DFT results

- Ba2Cu6GaSi (R-3m): r2SCAN E_form -0.16 eV atom⁻¹
- TiCoPtIn (F-43m): r2SCAN mean atomic volume 15.6 A^3/atom
- NiMnP2O7 (C2): r²SCAN+U electron DOS mass mde 19 m_0, effective density of states in the conduction band at 300 K 2e+21 per cm³, E(next same-spin CB) − E(lowest CB) 0.04 eV, effective mass of holes 16 m_0, hole DOS mass mdh 15 m_0, effective density of states at the valence band edge at 300 K 1.4e+21 per cm³
- Fe3B (triiron boride) (Cmcm): r2SCAN Fe 3d electron count per atom (filled states) 6.7, DOS-weighted average of E − EF over occupied Fe 3d states -2.87 eV, B 2p electron count per atom (filled states) 2.9, DOS-weighted average of E − EF over occupied B 2p states -4.50 eV
- NiFe2Br6Cl2 (P-3): r²SCAN+U+rVV10 magnetization M 0.73 Bohr magnetons per atom
- Na2NiFeF7 (Imma): r²SCAN+U energy above the convex hull 2 meV per atom, ρ 3.54 g cm⁻³
- Mg2SbN (P63/mmc), 121Sb Mössbauer spectrum: r2SCAN Sb Mössbauer isomer shift with respect to InSb -2.12 mm/s, quadrupolar coupling constant at the Sb nucleus 22.99 mm/s, principal component of the electric field gradient at the antimony site -52.4 ×10²¹ V/m², Sb quadrupolar asymmetry parameter ηQ 0.00
- Na4NdHo3Te8 (R-3m): HSE06 (remark: 4f levels left out) calculated band gap with SOC 1.44 eV
- Y3Ni2Ga4 (C2/m): r2SCAN reflectivity for light of wavelength 450 nm 46 %, reflectivity for light of wavelength 550 nm 49 %, reflectivity for light of wavelength 633 nm 55 %, reflectivity for light of wavelength 650 nm 56 %
- Sc2Nb4Zn3C3 (C2/c): r2SCAN mean atomic volume 15.1 A^3/atom
- MgHf3Ru4 (P4/mmm): r2SCAN ε1 at 633 nm 8.6, ε″(633 nm) 21
- W2Cr3Fe (R-3m): r2SCAN shear elastic modulus 103 GPa, elastic modulus 274 GPa, Poisson's coefficient ν 0.33, ρ 12.5 g cm⁻³, bulk modulus of elasticity 275 GPa, Ranganathan–Ostoja-Starzewski anisotropy index 0.19
- Al9CrO12(BO3)2 (P1): r²SCAN+U shear elastic modulus 83.5 GPa, elastic modulus 216 GPa, Poisson's coefficient ν 0.29, ρ 3.02 g cm⁻³, bulk modulus of elasticity 171 GPa, Ranganathan–Ostoja-Starzewski anisotropy index 0.19
- ThMn12-type YFe12 (I4/mmm): r2SCAN mean Bader effective charge QB of Y 1.68 e, mean Bader effective charge QB of Fe -0.14 e
- La3RhGa3Sn2 (P-62m): r2SCAN Bader volume averaged over La sites 23.6 Å³, Bader volume averaged over Rh sites 22.9 Å³, Bader volume averaged over Ga sites 21.1 Å³, Bader volume averaged over Sn sites 33.2 Å³
- Hf3Co2Ru (P4/mmm): r2SCAN reflectivity for light of wavelength 450 nm 50 %, reflectivity for light of wavelength 550 nm 45 %, reflectivity for light of wavelength 633 nm 45 %, reflectivity for light of wavelength 650 nm 46 %
- ordered Sc3In0.5Ga0.5 (Pm-3): r2SCAN magnetization M 0.00 Bohr magnetons per atom
- CsBaAsS4 (Pnma): r2SCAN r2SCAN Eg w/o SOC 2.00 eV; vs experiment: band gap = 2.91 eV (orthorhombic, TlEuPS4 type, powder, 300 K, UV-vis diffuse reflectance)
- Sc5CoAg2 (Pbam): r2SCAN mean atomic volume 20.0 A^3/atom
- Y2Co2GeC (Immm): r2SCAN unscreened plasma frequency 1.57 eV, rms band velocity at the Fermi level 2.75 ×10⁵ m/s, figure of merit ρ0λ 60.2 ×10⁻¹⁶ Ω m², minimum plasma frequency 1.14 eV, largest principal plasma frequency 2.03 eV, ρ × λ (best axis) 43.6 ×10⁻¹⁶ Ω m²
- UIrS4 (P2/m): r²SCAN+rVV10 hole effective mass along the b axis 8.4 m_0
- Mg17AgZn11 (Cm): r2SCAN E_form -0.08 eV atom⁻¹
- ScZrCoRu (P4mm): r2SCAN Ru 4d electron count per atom (filled states) 7.5, DOS-weighted average of E − EF over occupied Ru 4d states -2.34 eV
- Zr2Ni9Ga (P4/mmm): r2SCAN 11 component of the elastic stiffness tensor in Voigt notation 273 GPa, 12 component of the elastic stiffness tensor in Voigt notation 148 GPa, 13 component of the elastic stiffness tensor in Voigt notation 155 GPa, 33 component of the elastic stiffness tensor in Voigt notation 265 GPa, 44 component of the elastic stiffness tensor in Voigt notation 115 GPa, 66 component of the elastic stiffness tensor in Voigt notation 104 GPa
- Tl5Se2I (I4/mcm): r²SCAN+rVV10 principal component of the electric field gradient at the selenium site 4.14 ×10²¹ V/m², Se quadrupolar asymmetry parameter ηQ 0.05, principal component of the electric field gradient at the iodine site 6.27 ×10²¹ V/m², I quadrupolar asymmetry parameter ηQ 0.00, I NQCC (absolute value) 104 MHz, highest nuclear quadrupole resonance frequency of iodine 31.3 MHz
- Ra2LuSbO6 (Fm-3m): r2SCAN energy above the convex hull 0.0 meV per atom, atomisation energy per atom 5.56 eV atom⁻¹, ρ 9.28 g cm⁻³, heat of formation with spin-orbit effects included -2.867 eV atom⁻¹
- Y4SbPSe2 (P2/m): r²SCAN+rVV10 (remark: metallic, and in good metals electrons carry most of the heat) K/μ 1.59, longitudinal sound velocity 5.14 km s⁻¹, shear wave velocity 3.01 km s⁻¹, average speed of sound 3.34 km s⁻¹, θ_Debye 340 K, κ_min 0.73 W/m-K
- SrMg8Zn4 (I4/mmm): r2SCAN density of states at the Fermi energy 0.34 per eV per atom
- Li2Sr4Si4ON8 (P4/mnc): r2SCAN O NQCC (absolute value) 1.09 MHz, highest nuclear quadrupole resonance frequency of oxygen 0.326 MHz
- Na2PtS3 (C2/m): r2SCAN calculated Eg^dir (with SOC) 1.53 eV
- YPtAl3 (Pnma): r2SCAN reflectivity for light of wavelength 450 nm 46 %, reflectivity for light of wavelength 550 nm 51 %, reflectivity for light of wavelength 633 nm 52 %, reflectivity for light of wavelength 650 nm 52 %
- C8H6Br4 (P-1): HSE06 calculated VBM–CBM gap 4.20 eV